[EAM (force field)] Au2CuAl (I-4m2, #119) (remark: without LO-TO splitting): ω_max(Γ) = 242 cm⁻¹
[PBEsol] zircon-type HfSiO4, +4.5% shear deformation between [110] and [001] (remark: without LO-TO splitting): ω_max(Γ) = 1020 cm⁻¹; vs experimental value: unstrained HfSiO4 (I41/amd): highest zone-centre phonon 1018 cm⁻¹ (Raman spectroscopy)
[LDA] Sn2Ge2S4TeSe3, sheet, +0.8% biaxial strain in its plane: energy relative to the unstrained structure = 1.377 meV/atom, average in-plane stress σ_2D (+ tensile, − compressive) = 0.753 N/m
[PBE] Ti2Mo2CN3 (P3m1), -1% uniaxial strain along [0001]: average transverse strain = 0.248 %
[SCAN] tetragonal SrWO4: effective mass of electrons = 3.02 m_0
[PBE] Au (Fm-3m): B_0 = 141 GPa; vs experimental value: bulk modulus 167 GPa (fcc, 298 K)
[r2SCAN] TiNbRu2 (Fm-3m, #225): Hill-averaged Poisson ratio = 0.347, longitudinal wave speed c_L in a polycrystal = 6.113 km s⁻¹, polycrystalline transverse sound velocity = 2.955 km s⁻¹, Θ_D (elastic) = 399.9 K
[PBEsol] Fe3C (Pnma, #62), +1.5% (100) biaxial strain, out-of-plane dimension fixed: ⟨d_NN⟩ = 1.960 angstrom, d_min(Fe–first shell) = 1.947 angstrom, longest Fe bond length in the first coordination shell = 1.979 angstrom